Simulation summary

## Cu2Sb3 (R-3c, No. 167)
DFT (LDA) results
electronic density of states near the Fermi level (within about 0.2 eV): 0.352 states/eV per atom

## Ru3PtGa4 (R-3m, No. 166), (10-10) face, film 4.9 angstroms in thickness
DFT-PBEsol results
electronic density of states near the Fermi level (within about 0.2 eV): 1.081 states/eV per atom

## AlTiSiN (P6_3mc, No. 186), (11-20) face, film 5.7 angstroms in thickness
DFT-PBEsol results
remark: doubtful: the cells may differ in a second way, such as a distortion that only some of them made, so their differences needn't come from the stated change
electronic density of states near the Fermi level (within about 0.2 eV): 0.448 states/eV per atom

## ScHfTe4 (P2/m), sheet, 3 layers
DFT (LDA) results
electronic density of states near the Fermi level (within about 0.2 eV): 0.362 states/eV per atom

## HfNbInC (P-3m1)
DFT-r2SCAN results
electronic density of states near the Fermi level (within about 0.2 eV): 0.282 states/eV per atom

## AuCu3-type YTl3 (Pm-3m), (111) surface, 8.1 Å film
DFT-PBEsol results
remark: doubtful
electronic density of states near the Fermi level (within about 0.2 eV): 0.677 states/eV per atom

## YbPb (P4/mmm)
MS-PBEl results
remark: doubtful
electronic density of states near the Fermi level (within about 0.2 eV): 0.389 states/eV per atom
average band velocity magnitude at EF: 9.846 10⁵ m/s

## TaNbVW, (110) thin film, approx. thickness 11 Å, Hf instead of the outermost Nb
SCAN+rVV10 results
electronic density of states near the Fermi level (within about 0.2 eV): 1.259 states/eV per atom

## NbMoSe4 (C2/m, No. 12), freestanding sheet, 3-layer stack
HSE06+D3(BJ) results
electronic density of states near the Fermi level (within about 0.2 eV): 0.396 states/eV per atom

## MgYCu2 (Fm-3m), (110) surface, 4.6 Å film
r²SCAN+D3(BJ)+SOC results
remark: doubtful
electronic density of states near the Fermi level (within about 0.2 eV): 0.980 states/eV per atom

## ErNi2Ge2 (I4/mmm, No. 139)
MGGAC results
electronic density of states near the Fermi level (within about 0.2 eV): 1.578 states/eV per atom
spin polarization P close to the Fermi level: -59.26 %
maximum spin magnetic moment on a single atom: 2.691 μ_B

## BaNiGa3 (I4mm, No. 107)
DFT-r2SCAN results
electronic density of states near the Fermi level (within about 0.2 eV): 0.542 states/eV per atom

## Sc2CoSi2 (P4/mbm, No. 127), (1 0 0) face, film 12.2 angstroms in thickness
DFT-PBEsol results
electronic density of states near the Fermi level (within about 0.2 eV): 0.757 states/eV per atom

## Sc3Sb2S (P-3m1, No. 164)
DFT-r2SCAN results
electronic density of states near the Fermi level (within about 0.2 eV): 0.331 states/eV per atom

## SrIrSi (P4/nmm, No. 129)
r²SCAN-L results
electronic density of states near the Fermi level (within about 0.2 eV): 0.495 states/eV per atom

## RuCuAl4, (100) thin film, approx. thickness 12 Å, In instead of the outermost Al
DFT-HSE06 results
remark: doubtful
electronic density of states near the Fermi level (within about 0.2 eV): 0.352 states/eV per atom

## V5Mo4Rh (P4/mmm, No. 123)
r²SCAN+SOC results
electronic density of states near the Fermi level (within about 0.2 eV): 0.727 states/eV per atom

## Rh5Pt4 (I4/mmm), (001) surface, 3.8 Å film
DFT-HSE06 results
electronic density of states near the Fermi level (within about 0.2 eV): 1.070 states/eV per atom

## U2PN2 (P-3m1, No. 164)
DFT-HSE06 results
electronic density of states near the Fermi level (within about 0.2 eV): 0.260 states/eV per atom
spin polarization P close to the Fermi level: 99.80 %
maximum spin magnetic moment on a single atom: 1.208 μ_B
measured: ordered moment = 1.7 μB (for U, 4 K, neutron diffraction)

## V2Te3 (C2/m, No. 12)
HSE12s results
electronic density of states near the Fermi level (within about 0.2 eV): 0.283 states/eV per atom

## LaNiGe2 (Cmcm, No. 63), (0 0 1) face, film 8.4 angstroms in thickness
r²SCAN+rVV10 results
electronic density of states near the Fermi level (within about 0.2 eV): 0.511 states/eV per atom

## LaYGe3 (Cmcm, No. 63), (0 0 1) face, film 8.0 angstroms in thickness
DFT-HSE06 results
remark: doubtful
electronic density of states near the Fermi level (within about 0.2 eV): 0.330 states/eV per atom

## LaTe2S (Cmcm, No. 63), freestanding sheet, layer count 1
rVV10 results
electronic density of states near the Fermi level (within about 0.2 eV): 0.185 states/eV per atom

## Y3PdAg2 (P4/mmm), (110) surface, 7.5 Å film
DFT-HSE06 results
electronic density of states near the Fermi level (within about 0.2 eV): 0.691 states/eV per atom